Simulation summary

| compound | symmetry | method | volume [Å³ per atom] | experimental value |
|---|---|---|---|---|
| Rb2CdCr2O8·2H2O | P-1 | r²SCAN | 14 | - |
| V5W2Ir | I4/mmm | r²SCAN | 14 | - |
| Co2LaNSb | Cmcm | r²SCAN | 16 | - |
| Fe3Hf4Ni | Pmmm | r²SCAN | 16 | - |
| GaGe2Mg2Y | Pmc21 | r²SCAN | 20 | - |
| C6H6N2O | P21/c | r2SCAN+rVV10 | 9 | volume 10.04 Å³/atom (300 K, diffraction) |
| Cl8CuNaSc2 | P-1 | r2SCAN+rVV10 | 24 | - |
| CuNi2Sc2 | P4/mbm | r²SCAN | 15 | - |
| Tl2NpGeS4 | P2/m | r2SCAN+rVV10 | 25 | - |
| ordered MgZr0.5Ti0.5N2 | P2/m | r²SCAN | 11 | - |
| Ga2Ni2Y | I4/mmm | r²SCAN | 16 | - |
| Br4CsMgRb | P21/m | r2SCAN+rVV10 | 36 | - |
| bcc Ra | - | r²SCAN | 73 | volume 68.22 Å³/atom (diffraction) |
| C30H24Cl6N4O8Zn2 | P-1 | r2SCAN+rVV10 | 11 | - |
| MgGa2Bi | P4/mmm | r²SCAN | 23 | - |
| GaS8Ti5 | Cm | r²SCAN | 19 | - |
| InMg2N | Cmcm | r²SCAN | 17 | - |
| Ca2FeNiO6 | C2/m | r2SCAN+U | 10 | - |
| C6H10N3O6PZn | P-1 | r2SCAN+rVV10 | 9 | volume 9.52 Å³/atom (100 K, diffraction) |
| BaPbI4 | C2/m | r2SCAN+rVV10 | 47 | - |
| SrMgGa3 | Cmcm | r²SCAN | 23 | - |
| C22H28I4N4O2PtS2 | P-1 | r2SCAN+rVV10 | 12 | - |
| B12Gd | Fm-3m | r²SCAN | 8 | - |
| AlBaSn2 | Cmcm | r²SCAN | 31 | - |